Simulation summary

| Formula | Space group | Case | Functional | Result | experiment |
|---|---|---|---|---|---|
| BiSCl | Pnma | - | optB86b-vdW | heat of formation -0.8 eV per atom | formation enthalpy = -207.5 kJ/mol (powder, 298 K, decomposition pressure measurements) |
| RbAu₂P | P3̄m1 | - | r2SCAN+rVV10 | magnetization M 0.0 Bohr magnetons per atom | - |
| RhIrAl₂ | Fm3̄m | - | PBEsol | calculated density 10.94 g/cm³; electronic DOS g(E_F) 0.32 per eV per atom | - |
| NaIn₂ | Cmcm | - | PBEsol | heat of formation -0.1 eV per atom | - |
| BaMg₇Hg₂ | P4/mmm | - | PBEsol | magnetization M 0.0 Bohr magnetons per atom | - |
| NaGa₅Ge | P4/nmm | - | r2SCAN+rVV10 | current spin polarization P (majority minus minority) 0.0 %; v_F (rms) 9.18 10⁵ m/s; smallest principal plasma frequency 2.06 eV; ρλ figure of merit 12.0 10⁻¹⁶ Ω m²; ρλ along the best axis 8.4 10⁻¹⁶ Ω m²; ρλ figure of merit along the least favorable axis 81.8 10⁻¹⁶ Ω m² | - |
| Li₃CrO₃F | Pm3̄m | - | r2SCAN+U | heat of formation -2.3 eV per atom | - |
| K₃AgF₄ | Pm3̄m | - | r2SCAN | lowest optical phonon frequency 38 1/cm; wavenumber span over which the real part of the dielectric function ε_1 is negative, within 30 to 330 cm⁻¹ 169 1/cm | - |
| CdInPS | Pmn21 | - | r2SCAN | r2SCAN-calculated ε_inf 7.37 | - |
| LaMoCrB₆ | Imm2 | - | r2SCAN | calculated density 6.34 g/cm³; energy relative to the most stable decomposition products 53 meV/atom; cohesive energy 6.08 eV per atom; electronic DOS g(E_F) 0.32 per eV per atom | - |
| LaTeCl | P4/nmm | - | r2SCAN+rVV10 | magnetization M 0.0 Bohr magnetons per atom | - |
| BaMg₂NiH₈ | P3̄m1 | wavelength: 633, thickness: 10 | PBEsol | b* color value (+ yellow, − blue) 16; chroma √(a*² + b*²) 16; integrated solar absorptance A_sol of an optically flat surface 58 %; daylight transmittance at a film thickness of 10 nm 64 %; width of the spectral range with hyperbolic behavior 0.78 eV; reflectivity difference ΔR between polarisations at λ = 633 nm 44 points | - |
| TiB₂ (titanium diboride) | R3̄m | - | r2SCAN | volume per atom 9 Å³/atom | TiB2 (P6/mmm): volume = 8.59 Å³/atom (diffraction) |
| Rh6BiAs4 | P-6m2 | - | r2SCAN with spin-orbit coupling | average band spin splitting at the Fermi energy calculated with r2SCAN 55 meV | - |
| Ba₃Sn₆As₄S₁₅ | R3m | - | HSE06 | computed bandgap 2.1 eV | - |
| Ba₂TaN₃ | C2/c | - | HSE06 | computed direct gap E_g^dir 2.99 eV | - |
| Ca₃NiN | Cmcm | - | r2SCAN | volume per atom 21 Å³/atom | - |
| CaSn₃ | Pm3̄m | compare: mixture | LDA | V_0 (LDA) 24.85 Å³/atom; formation energy in the local density approximation -0.478 eV per atom | volume = 26.49 Å³/atom (diffraction), formation enthalpy = -180 kJ/mol |
| Ca₂NF (calcium nitride fluoride) | Fd3̄m | - | r2SCAN | volume per atom 15 Å³/atom | - |
| m-lithium zirconium oxide | - | - | HSE06 | computed direct gap E_g^dir 5.52 eV | smallest direct gap = 5.5 eV (powder, UV-vis diffuse reflectance) |
| cubic rubidium hexafluorogermanate | Fm3̄m | - | r2SCAN | heat of formation -3.0 eV per atom | - |
| LiCaGe2 | Pnma | - | r2SCAN+rVV10 | magnetization M 0.0 Bohr magnetons per atom | - |
| moëloite (Pb₆Sb₆S₁₇) | - | - | r2SCAN | heat of formation -0.4 eV per atom | - |
| TlNi₂S₃ | R3̄m | - | DD-r2SCANH with spin-orbit coupling | energy by which the lowest direct gap exceeds the band gap with the DD-r2SCANH functional 0.13 eV | - |